monoclinic K2Ti4O9 (C2/m), +1.2% uniaxial strain parallel to [010] by DFT-HSE06 => lattice constant a 18.49 Å, lattice constant b 3.810 Å, lattice constant c 11.97 Å, density 3.412 g/cm³, mean distance to the nearest neighbour 1.942 Å, shortest distance from K to its first shell of neighbours 2.698 Å [experimental value: K2Ti4O9 (C2/m): a = 18.25, b = 3.79, c = 12.01 Å (on the paper's own axes)]
rhombohedral SrVF6 (R-3m) by GAM => volume 13.3 Å³ per atom
orthorhombic Zr2PdSi2 (Immm), +3% uniaxial strain parallel to [010] by DFT-PBEsol => volume 16.9 Å³ per atom
cubic Mn2CuIn (F-43m) by SevenNet-l3i5 (machine-learned potential) => energy of formation 0.27 eV per atom
monoclinic In2MnHf2S6 (C2/m) by DFT-r2SCAN => calculated band gap 0.48 eV
tetragonal Hf5TaAg2 (P-4m2), -1.2% uniaxial strain parallel to [001] by DFT-HSE06 => volume 20.1 Å³ per atom
hexagonal InGeSb (P6_3mc) by DFT-r2SCAN => calculated band gap 0.00 eV
rhombohedral Cd3Hg2SeTe4 (R3m) by DFT-r2SCAN => energy of formation -0.43 eV per atom
C4H5BrClN3 (P-1), +4.5% biaxial strain in the (001) plane, other dimensions held by DFT (LDA) => calculated smallest direct gap 2.419 eV
orthorhombic ScHfNO2 (I2_12_12_1), +2% (001) biaxial strain, out-of-plane dimension fixed by mBEEF => hole mass (harmonic mean over directions) 0.981 m_e
Co6SiSb (P4/mmm), -2.25% uniaxial strain along [001] by DFT-PBEsol => density of states within about 0.2 eV of the Fermi level 1.432 states/eV per atom, spin polarisation near the Fermi level -29.09 %, largest spin moment on one atom 0.680 μB, magnetocrystalline anisotropy (positive for an easy axis) 0.019 meV/atom, magnetocrystalline anisotropy per volume (positive for an easy axis) 0.269 MJ/m³, orbital moment of the most magnetic element 0.012 μB
orthorhombic Y2Fe2In (Cmmm), -0.8% (010) biaxial strain by DFT-PBEsol => volume 19.9 Å³ per atom